DFT results

formula & space group & system & experimental value & theory & remark & IP [eV] \\
\hline
hexagonal rubidium arsenide & - & (0001) surface plane, 10.9 Å film & - & r²SCAN & - & 1.90 \\
InAl₂As₃ & Imm2 & (010) surface plane, 18.7 Å film & - & GGA-PBE & - & 5.11 \\
orthorhombic lead chloride & - & (100) surface plane, 15.1 Å film & - & LAK & - & 5.98 \\
Pb₂SnSSe₂ & P3m1 & (112̄0) surface plane, 8.6 Å film & - & GGA-PBE & - & 4.48 \\
Cd2SeTe & P3m1 & (11-20) surface, 6.7 Å film & - & LDA & - & 5.80 \\
MoSiC₂ & P6₃mc & (112̄0) surface plane, 6.1 Å film & - & LDA & - & 5.02 \\
ZrTiO₄ (zirconium titanate) & I4̄m2 & (100) surface plane, 5.8 Å film & - & GGA-PBEsol & - & 6.67 \\
wurtzite aluminum arsenide & P6₃mc & (101̄0) surface plane, 17.4 Å film & AlAs (F-43m): ionisation energy = 6 eV & HSE06@PBE & - & 5.73 \\
beta-InGaO₃ & - & (100) surface plane, 19.1 Å film & - & GGA-PBEsol & - & 6.69 \\
LiCuClBr & P3m1 & (112̄0) surface plane, 11.6 Å film & - & r²SCAN+D3(BJ) & - & 5.50 \\
CaF₂ (calcium fluoride) & - & (010)-oriented film, about 8 Å thick, with Br for the outermost F & - & PBE0@PBE & - & 7.19 \\
BiSbSeTe₂ & R3m & nanosheet, 3 layers & - & HSE06@PBE & doubtful & 4.81 \\
NiVTe₄ & P2₁/m & (010) surface plane, 7.2 Å film & - & GGA-PBEsol & - & 4.68 \\
YVO₄ (yttrium orthovanadate) & I4₁/amd & (110) surface plane, 5.0 Å film & - & WC & - & 7.33 \\
CdSbSe₃ & - & nanosheet & - & PBE0@PBE & - & 6.57 \\
rutile tin dioxide & P4₂/mnm & (001) surface plane, 6.4 Å film & SnO2 (rutile, P42/mnm): ionisation energy = 8.5 eV & PW91 & - & 6.99 \\
Sn₂SSe & Pmc2₁ & nanosheet, 2 layers & - & LDA & doubtful & 4.54 \\
BiSbSe₃ & R3m & nanosheet, 1 layer & - & PBE+D3(BJ) & doubtful & 5.65 \\
ZrHfO₄ & P2/c & (001) surface plane, 5.3 Å film & - & HSE06@PBE & - & 7.11 \\
AlGaCl₆ & - & nanosheet & - & GGA-PBEsol & - & 7.90 \\
tetragonal scheelite BiVO4 & I41/a & (001) surface, 8.7 Å film & - & PBE+U & - & 7.03 \\
Zn₂SSe & P3m1 & (112̄0) surface plane, 5.9 Å film & - & HSE06@PBE & - & 6.80 \\
CsCl (cesium chloride) & - & (001)-oriented film, about 14 Å thick & - & HSE & - & 6.74 \\
beta-silicon nitride & - & (0001) surface plane, 5.9 Å film & - & HSE06@PBE & - & 7.05 \\
molybdomenite (lead selenite) & - & nanosheet, 1 layer & - & PBE+rVV10L & - & 5.97 \\
Ge2SSe & P21/m & sheet, 1 layer & Ge2SSe (alloy, Pnma): ionisation energy = 5.6 eV (XPS) & rev-vdW-DF2 & - & 4.80 \\
NaCl-type magnesium telluride & - & (001) surface plane, 17.9 Å film & - & r²SCAN & - & 5.16 \\
rocksalt barium telluride & Fm3̄m & (110) surface plane, 19.7 Å film & BaTe (cubic, Fm-3m): ionisation energy = 4.8 eV (298 K, photoelectric threshold) & r²SCAN & - & 4.08 \\
Pb₃S₂Se & Immm & (001) surface plane, 19.0 Å film & - & r²SCAN & - & 4.31 \\
chalcopyrite MgSnAs2 & I-42d & (110) surface, 8.7 Å film & - & HSE06@PBE & - & 5.54 \\
Cd3SSeTe & P3m1 & (11-20) surface, 4.4 Å film & - & PBE+D3(BJ) & - & 5.68 \\
GeSc2S4 & I-4m2 & (100) surface, 7.8 Å film & - & GGA-PBEsol & - & 4.69 \\